DD-r²SCANH run on cesium tribromide (CsBr₃) [R3̄m, no. 166] finished: computed VBM–CBM gap = 5.32 eV
evGW@r²SCAN run on As₂Ba₂CuLi [P6̄m2, no. 187], using the LiBa₂CuP₂ cell parameters finished: computed VBM–CBM gap = 0.64 eV
PBEsol+DMFT run on Co5In2Ni [R3m], +1% biaxial strain in the (10-10) plane finished: computed VBM–CBM gap = 0.00 eV
HSE06 run on Zr2CoNiSb2 [P-4m2], on the lattice of Zr2CoNiBi2 finished: computed VBM–CBM gap = 0.00 eV
mBJ run on PbSe [I4/mmm] finished: computed VBM–CBM gap = 0.91 eV [experiment: PbSe (halite, Fm-3m): band gap 0.27 eV]
AM05 run on CrPPt₄Rh [P4/mmm, no. 123] finished: computed VBM–CBM gap = 0.00 eV
WC run on Cu₂S₂TeTi [Imm2, no. 44] finished: computed VBM–CBM gap = 0.28 eV
PBEsol+SOC run on Mo₃Pd₂ [I4/mmm, no. 139] finished: computed VBM–CBM gap = 0.00 eV
PBEsol+U run on delafossite CoO₂Pd [R3̄m, no. 166] finished: computed VBM–CBM gap = 0.00 eV [experiment: band gap 0 eV (a metal, no gap)]
HSE06 run on Ga₅In₂P₇ [R3m, no. 160] finished: computed VBM–CBM gap = 1.77 eV
HSE06 run on Nb5W [P4/mmm] finished: computed VBM–CBM gap = 0.00 eV
LDA run on CH₈N₄O₄S [P1̄, no. 2], at 1.5 GPa finished: computed VBM–CBM gap = 5.25 eV
PBEsol run on FeMn₃Ni₃ [R3m, no. 160] finished: computed VBM–CBM gap = 0.00 eV
rVV10 run on C₈H₂₀Cl₄Se₂Sn [P2₁/c, no. 14], at 2 GPa finished: computed VBM–CBM gap = 2.27 eV
r²SCAN+rVV10 run on C₁₈H₁₀Cl₂N₂O₄ [P2₁/c, no. 14], at 1.5 GPa finished: computed VBM–CBM gap = 0.00 eV
GW (G0W0@HSE06) run on C₆H₄F₈N₂O₆ [P1̄, no. 2], under biaxial strain of +1.6% in the (100) plane finished: computed VBM–CBM gap = 9.72 eV
vdW-DF-C09 run on AsPSb₂Sc₄ [P2/m, no. 10] finished: computed VBM–CBM gap = 0.00 eV
evGW0@r²SCAN run on Ca5Bi2O2 [P4/mmm] finished: computed VBM–CBM gap = 2.07 eV
evGW0@r²SCAN run on AlFe₃InSi₃ [P1̄, no. 2], under biaxial strain of -2% in the (001) plane (remark: doubtful) finished: computed VBM–CBM gap = 0.74 eV
PBEsol run on AuRh₃ [Cmmm, no. 65] finished: computed VBM–CBM gap = 0.00 eV
MN12-SX run on CaGa2GeO6 [R-3] finished: computed VBM–CBM gap = 5.26 eV
SOGGA11 run on chalcopyrite BCuSe₂ [I4̄2d, no. 122], under biaxial strain of -4.5% in the (001) plane finished: computed VBM–CBM gap = 1.39 eV
PBEsol+SOC run on AlFe₂Ti [P4/mmm, no. 123], under biaxial strain of -1.5% in the (100) plane finished: computed VBM–CBM gap = 0.00 eV
r2SCAN run on F₆K₃Sc [I4/m, no. 87] finished: computed VBM–CBM gap = 7.37 eV